Simulation summary

Experiment gives HgTe (zinc blende, F-43m) a highest zone-centre phonon of 116 cm⁻¹ (film, 1.5 K, resonant Raman scattering). Calculations on HgTe (space group F-43m, no. 216) (pressure: 3 GPa) with Stillinger-Weber (force field) (remark: without LO-TO splitting) yield a highest zone-center phonon of 181 cm⁻¹.
With r2SCAN meta-GGA, we obtain for GeSi3 (space group Pmc2_1, no. 26) (under +4.5% shear between [001] and [100]) an energy relative to the unstrained cell of 6.819 meV/atom and a shear stress of 2.340 GPa.
Calculations on MnZnSb2O7 (space group C2) (+1.6% uniaxial strain along [010], other dimensions held) with GGA-PBE yield a magnetic moment of 0.5 μB per atom.
Experimentally, Co (Im-3m) has a saturation moment per atom of 1.41 μB (bcc). Calculations on body-centered cubic Co with DFT-LDA yield a magnetic moment of 1.6 μB per atom.